1. GeSiN$_{2}$O [P2$_{1}$, no. 4], (100) in-plane biaxial strain of +2.25%, no out-of-plane cell relaxation: HSEsol (remark: doubtful: it includes the strain energy of another functional's geometry) E$_{strain}$ 25.58 meV per atom
2. YAlO3 [Imma], -2% biaxial strain in the (001) plane: DFT (PBEsol) hole effective mass (harmonic mean over directions) 0.952 m_0, E$_{strain}$ 10.26 meV per atom, mean in-plane stress σ$_{∥}$ (positive = tensile) -8.285 GPa
3. Ca2ScTaO6 [Pmm2]: DFT (PBE) mean atomic volume 14 Å³ per atom
4. Al3InN4 [P-43m], on the lattice of InGa3N4: PBE0 calculated E$_{g}$^dir 3.803 eV
5. ordered AlP$_{0.25}$Sb$_{0.25}$As$_{0.5}$ [I$\bar{4}$, no. 82]: DFT (PBEsol) a 5.749 Å, lattice constant c 11.47 Å, ρ 3.594 g/cm³, nearest-neighbor distance averaged over all atoms 2.446 Å, shortest As–X distance (X in the first shell) 2.453 Å, longest As bond length in the first coordination shell 2.488 Å
6. Mo [Im-3m], -1.2% uniaxial strain along [111]: EAM (force field) mean atomic volume 16 Å³ per atom [measured: unstrained Mo (Im-3m): volume = 15.59 Å³/atom (diffraction)]
7. GeBiGa$_{3}$Te$_{7}$ [P3m1, no. 156]: r²SCAN+rVV10 a 4.100 Å, lattice constant c 23.62 Å, ρ 6.684 g/cm³, nearest-neighbor distance averaged over all atoms 2.839 Å
8. InV$_{2}$C [P6$_{3}$/mmc, no. 194], (0001) in-plane biaxial strain of +3%, no out-of-plane cell relaxation: r2SCAN meta-GGA nearest-neighbor distance averaged over all atoms 2.284 Å, shortest In–X distance (X in the first shell) 2.974 Å, longest In bond length in the first coordination shell 3.099 Å